- Cl₄CsK₂Tl in P2/m, #10, +2.4% biaxial strain in the (001) plane, other dimensions held: HSE06 computed bandgap 5.11 eV
- Be₇HgS₅Se₃ in P3m1, #156: r²SCAN0+SOC computed bandgap 3.09 eV
- CdHfO₃ in R3̄, #148, on the lattice of MgHfO3: DD-RSH-CAM computed bandgap 6.55 eV
- AsBiHf₄Sb₂Ti₄ in Amm2, #38: r2SCAN computed bandgap 0.00 eV
- GaNbZn₂ in P4/mmm, #123, -2.25% uniaxial strain along [100]: HSE06 computed bandgap 0.00 eV
- InGaS2 in P21/m: r²SCANh computed bandgap 1.66 eV
- AlGeP in P3m1, #156, on the lattice of AlSiP: HISS+SOC computed bandgap 1.36 eV
- Cl₆Na₂PbSn in R3, #146: LDA computed bandgap 3.17 eV
- Au₆HgPt₃Zn₂ in Cmm2, #35: HISS computed bandgap 0.00 eV
- Mo₄W₅ in P3̄m1, #164: HISS+SOC computed bandgap 0.00 eV
- C in Fd3̄m, #227, +3% biaxial strain in the (110) plane, other dimensions held: PBEsol computed bandgap 3.68 eV; vs expt.: unstrained C (diamond, Fd-3m): band gap 5.5 eV
- KRb3Sr4Bi3As in I4mm: HSE06 computed bandgap 1.19 eV
- Br₅ClGe₂Sr in Cm, #8: DD-r²SCANH computed bandgap 4.09 eV
- Hg₂MgTe₄Zn in P4̄m2, #115: HSE06 computed bandgap 1.13 eV
- Heusler AlNbRu₂, +1.6% uniaxial strain along [001], other dimensions held: HSE06 (remark: doubtful) computed bandgap 0.27 eV
- CGe₃PbSi₃ in Amm2, #38: PBEsol computed bandgap 0.00 eV
- CsPt₂Se₃ in R3̄m, #166: SCAN computed bandgap 1.31 eV
- Al₄InLa₂Sn₃ in Amm2, #38: HSE06 computed bandgap 0.00 eV
- CdI2-type SiS2 in P-3m1, +2.25% uniaxial strain along [11-20], other dimensions held: B3LYP computed bandgap 2.59 eV
- Hg₃SeTe₃Zn in Pmm2, #25, +2.4% biaxial strain in the (001) plane, other dimensions held: HSE06 computed bandgap 0.20 eV
- Al₅InP₆ in P3m1, #156: r2SCAN computed bandgap 1.70 eV
- α-O₄SnW, +2.25% biaxial strain in the (100) plane: r²SCAN+SOC computed bandgap 1.58 eV; vs expt.: unstrained O4SnW (α, Pnna): band gap 1.7 eV (approximate)
- CaF₆Pb in Fm3̄m, #225: evGW0@PBEsol computed bandgap 7.78 eV
- AgRh₃ in Cmmm, #65: PBEsol computed bandgap 0.00 eV
- HfO₂ in Pmn2₁, #31, +3.38% shear strain between [100] and [010]: evGW0@PBEsol computed bandgap 5.80 eV; vs expt.: unstrained HfO2 (monoclinic, P21/c): band gap 5.8 eV
- Al₂BP₃ in P3m1, #156, +2% uniaxial strain along [0001]: DD-RSH-CAM computed bandgap 1.66 eV
- Hf₂N₂Ti in C2/m, #12: HSE12+SOC computed bandgap 0.00 eV
- Ni₂Ti in Cmcm, #63, -1% uniaxial strain along [010]: vdW-DF3-opt2 computed bandgap 0.00 eV
- BaO₈S₂Sr in R3̄, #148: PBEsol0+SOC computed bandgap 8.67 eV
- AgCuO₄S in I4̄, #82: revM06 computed bandgap 4.39 eV
- TaNbRu in Fmmm: HSE06 computed bandgap 0.00 eV
- PbPd₇ in I4/mmm, #139: HSE06 computed bandgap 0.00 eV